At the PBE level, InGaPSb (P3m1) (+2% biaxial strain in the (0001) plane, indexed on the ordered cell) shows a density of states within about 0.4 eV of the Fermi level of 0.163 states/eV per atom.
At the PBEsol level, the (010) surface of CaHfPt2 (Amm2) (5.1 Å film) (remark: doubtful: it includes the strain energy of another functional's geometry) shows a surface energy of 1.6 J/m².
At the PET-MAD-S 1.6 (machine-learned potential) level, β-trisilicon tetranitride shows a volume of 10 Å³ per atom. In experiments on it, the volume is 10.40 Å³/atom (295 K, diffraction).
At the PBEsol level, Ge<sub>2</sub>HfSiN<sub>4</sub>O<sub>2</sub> (P1) shows a formation energy of -1.3 eV per atom.